PET-MAD-S 1.6 (machine-learned potential) predicts that As2 Mg3 in C2/m has a V/N of 21 A^3/atom. Experiment gives As2 Mg3 (Pn-3m) a volume of 22.70 Å³/atom (diffraction).